DFT results

Compound & Space group & Case & Functional & Volume [Å³ per atom] & lab value \\
\hline
Al2MnB2 & P4/mbm & - & optB86b-vdW & 9.8 & - \\
Sn3SeTe2 & I4/mmm & at 3 GPa & PET-OMat-S (machine-learned potential) & 29.3 & - \\
C4H5IN2O & P-1 & at 2 GPa & rVV10 & 10.5 & C4H5IN2O (P-1) at ambient pressure: volume = 12.42 Å³/atom (296 K, diffraction) \\
FeIn & P6/mmm & spins parallel & DFT-PBEsol & 17.4 & - \\
Hf3TiBi2As2 & P-3m1 & P-3m1 order with 50% unlike pairs & DFT-r2SCAN & 21.8 & - \\
Ni3PtCo2 & R-3m & - & DFT-r2SCAN & 11.6 & - \\
AlIn2PAs2 & P3m1 & 3 GPa & MS1 & 24.8 & - \\
Ga2Cu2La & P4/nmm & - & HSE12 & 18.7 & - \\
HgSnPb2Te4 & Cmmm & - & PET-MAD-S 1.6 (machine-learned potential) & 33.0 & - \\
ordered Sr0.5Ca0.5Pt2Sb2 & P4mm & (001) biaxial strain, ε = +4.5% & MACE-MPA-0 (machine-learned potential) & 24.3 & - \\
Co3Nb4 & P6/mmm & - & DFT-PBEsol & 14.1 & - \\
Mo2Ti2Nb3 & R-3m & - & DFT-r2SCAN & 16.9 & - \\